DFT results

In the lab, Zn2As2O7 (C2/c) shows a volume of 12.13 Å³/atom (240 K, diffraction). Within CHGNet 0.3.0 (machine-learned potential), Zn2As2O7 (C2/m) is found to have a V/N of 12.4 Å^3/atom.

When W5B2Si (I4/mcm) is measured, the Debye temperature is 470 K (calorimetric, low-temperature heat capacity). Within SevenNet-l3i5 (machine-learned potential), T2 phase W₅B₂Si is found to have an elastic constant C44 of 146.8 GPa, a Poisson's ratio ν_H in the Hill approximation of 0.362, a speed of sound (longitudinal, polycrystalline) of 5.478 km s⁻¹, a transverse sound velocity v_t of the polycrystalline aggregate of 2.546 km s⁻¹ and a Debye characteristic temperature from elastic data of 363.9 K.

Within PW91, AgIrCu₂ (No. 12) is found to have a D(E) averaged from about 0.2 eV below to about 0.2 eV above E_F of 0.695 states/eV per atom and an average v_F of 3.806 10⁵ m/s.

In experiments on NbYO4 (C2/c), the optical gap is 4.4 eV (luminescence excitation spectrum). Within HSEsol, NbYO₄ (No. 115) is found to have a calculated E_g (direct) of 3.251 eV.

As measured, NiBr2 (R-3m) has a band gap of 3.5 eV (single crystal, 100 K, photoconductivity). Within r²SCAN+rVV10, NiBr₂ (No. 166) is found to have a calculated E_g of 1.59 eV.

Within PBE+D4, Na₆O₂BrI (No. 123) is found to have an electron band mass of 0.29 m0.

MoW₃Se₈ (No. 187) (-2% biaxial strain in the (0001) plane) was studied in PBE+D3(BJ), where its V/N equals 19.2 Å^3/atom.

Within DFT (PBEsol), Hf₂PbSrO₆ (No. 38) is found to have a longest O bond length in the first coordination shell of 2.131 Å.